| Crystal | Symmetry | observed | Theory | Remark | Result |
|---|---|---|---|---|---|
| MnTi2VO8 | Cm, monoclinic | - | GGA-PBE | - | formation energy -2.50 eV atom⁻¹ |
| EuMgPb | Pnma, orthorhombic | - | HSE | - | computed electronic band gap 0.00 eV |
| MgAu3Ga2 | P-3m1 | - | GGA-PBE | - | formation energy -0.29 eV atom⁻¹ |
| K2AgFeBr6 | P21/c | - | r²SCAN+rVV10 | - | V/N 28.4 Å3/atom |
| Ti3Ta2Al15 | I4/mmm | - | GGA-PBE | - | G 95 GPa; modulus of elasticity 225 GPa |
| Zr6Ir16Si7 | Fm-3m, cubic | - | r²SCAN | - | magnetic moment 0.00 Bohr magnetons per atom |
| Ca2La2Cu4O9 | C2/m, monoclinic | - | r²SCAN+rVV10 | - | formation energy -2.24 eV atom⁻¹ |
| CrB-type HfPt | - | - | GGA-PBE | - | magnetic moment 0.00 Bohr magnetons per atom |
| Cs4Mn2F11 | I4mm, tetragonal | - | r²SCAN+U | the magnetic order is undecided | magnetic moment 0.41 Bohr magnetons per atom |
| alpha-Na2MgPb | - | - | r²SCAN+rVV10 | - | formation energy -0.24 eV atom⁻¹ |
| CaCo2O4 | Pm, monoclinic | - | r²SCAN+rVV10 | - | magnetic moment 0.00 Bohr magnetons per atom |
| NO2Br | Pnma | - | HSE06+D3 | - | formation energy -0.03 eV atom⁻¹ |
| CdSnO3 | Pnma, orthorhombic | band gap 3.0 eV (powder) | HSE | - | computed smallest valence-to-conduction band separation at the same k-point 2.57 eV |
| Ba2TiO3(TeO3) | R3m, rhombohedral | - | r²SCANh | - | V/N 15.1 Å3/atom |
| AgCuS | P4/nmm, tetragonal | AgCuS (stromeyerite, Cmcm): density 6.33 g/cm³ (calculated from X-ray cell) | r²SCAN | - | D_calc 7.07 g/cc; E_compound − E_competing phases 77 meV atom⁻¹; cohesive energy E_c 3.35 eV atom⁻¹; density of states at the Fermi level 0.05 per eV per atom |
| La3Re2N6 | I4/mmm, tetragonal | - | r²SCAN | - | incompressibility 206 GPa |
| Cs2TeO4 | P-3m1 | - | GGA-PBE | - | magnetic moment 0.00 Bohr magnetons per atom |
| BaLuCuSeS2 | Cmcm, orthorhombic | - | HSE | - | computed smallest valence-to-conduction band separation at the same k-point 2.16 eV; D_calc 6.00 g/cc |
| TaW7H | Pmm2, orthorhombic | - | r²SCAN | - | magnetic moment 0.00 Bohr magnetons per atom |
| GdBi2O4Cl | P4/mmm | - | GGA-PBE | - | D_calc 7.98 g/cc; E_compound − E_competing phases -64 meV atom⁻¹; cohesive energy E_c 4.83 eV atom⁻¹ |
| InMoF4 | I4_1md, tetragonal | - | a study of an altermagnet's splitting in HSE06 (with r²SCAN+U's k-mesh correction) | - | average altermagnetic spin splitting (HSE06) 0.089 eV |
| BaHfS3 | Pnma, orthorhombic | - | r²SCAN+rVV10 | - | V/N 24.4 Å3/atom |
| MgNb2N4 | I4_1md, tetragonal | - | r²SCAN | - | magnetic moment 0.00 Bohr magnetons per atom |
| Eu2PtN2 | I4/mmm, tetragonal | - | r²SCAN | - | V/N 16.4 Å3/atom |
| La2O2Cl | I4/mmm, tetragonal | - | r²SCAN+rVV10 | - | formation energy -3.36 eV atom⁻¹ |
| K2BaSiO4 | I4/mcm | - | r²SCAN | - | V/N 16.7 Å3/atom |
| Na4CuF6 | P-1, triclinic | - | r²SCAN | - | formation energy -2.63 eV atom⁻¹ |
| Cs3NiO2(TeO3) | P-1, triclinic | - | r²SCAN | - | D_calc 4.36 g/cc; E_compound − E_competing phases 31 meV atom⁻¹; cohesive energy E_c 3.78 eV atom⁻¹ |
| RbPbF3 | Pmmn, orthorhombic | - | HSE | - | computed electronic band gap 5.33 eV |
| Cs2MnCl4 | I4/mmm, tetragonal | Néel temperature 52 K (tetragonal) | r²SCAN+U+rVV10 fit to orders, Monte Carlo | - | Néel point from a spin-model fit to magnetic orders 41 K |
| NbSe2Cl2 | C2/m, monoclinic | - | r²SCAN+rVV10 | - | energy per unit area required to peel a layer from the bulk 14.9 meV/Å² |
| Ba2SrMoO6 | P21/c | - | r²SCAN | - | computed electronic band gap 2.63 eV |